DFT results

Calculations on BaPd4Ga4 (space group I4/m) with DFT-r2SCAN yield an absorptive part of the interband relative permittivity at 3 eV of 6.9 and an absorptive part of the interband relative permittivity at 5 eV of 6.1.
Calculations on Au4Sn (space group C2/m) with DFT-r2SCAN yield a mean net atomic charge of Au from Bader analysis of -0.22 e and a mean net atomic charge of Sn from Bader analysis of 0.87 e.
Calculations on V2MnCoIr2Al2 (space group No. 115) with DFT-r2SCAN yield a N(EF) of 0.49 per eV per atom.
Calculations on ordered In0.75Al0.25P (space group No. 215) with DFT-HSE06 yield a theoretical Eg of 2.0 eV. Experimentally, In0.75Al0.25P (alloy, P63mc) has a band gap of 2.05 eV (nanostructure, 300 K, cathodoluminescence).
Calculations on lanthanum vanadium nitride (La3VN5) (space group No. 140) with DFT-r2SCAN yield a N(EF) of 0.38 per eV per atom.
Calculations on Fe2ZnAl intermetallic (space group No. 123) with DFT-r2SCAN yield a dNN(Fe–Fe) of 2.58 Å and a closest Zn–Al contact distance of 2.58 Å.
Calculations on iron chromium selenide (Fe2CrSe4) (space group No. 2) with DFT-r2SCAN yield a shear elastic modulus of 29.6 GPa, a tensile modulus of 75.4 GPa, a Poisson's ratio of 0.27, a calculated density of 5.78 g/cm³, a K of 50.6 GPa and a universal elastic anisotropy (AU) of 1.1.
Calculations on Sr2Ag4In3Al (space group P-4m2) with DFT-r2SCAN yield a bulk modulus B0 of 56 GPa.
Calculations on Mg3Ga2 intermetallic (space group No. 127) with DFT-r2SCAN yield a volume per atom of 20 Å³ per atom.
With DFT-r2SCAN, we obtain for Ta2VRu (space group Fm-3m) (remark: metallic, and in good metals electrons carry most of the heat) a ratio of bulk modulus to shear modulus of 2.32, a longitudinal sound velocity of 5.17 km/s, a transverse speed of sound of 2.71 km/s, a Debye sound velocity vD of 3.03 km/s, a Debye temperature of 361 K and a minimum lattice thermal conductivity κ_min of 0.94 W m-1 K-1.
With r2SCAN+rVV10, we obtain for LaBiOSe2 (space group P4/nmm) an energy spacing of the two uppermost valence bands of 0.00 eV.
Calculations on titanium palladium germanide (TiPdGe) (space group No. 186) with DFT-r2SCAN yield a mean net atomic charge of Ti from Bader analysis of 1.43 e, a mean net atomic charge of Pd from Bader analysis of -1.04 e and a mean net atomic charge of Ge from Bader analysis of -0.39 e.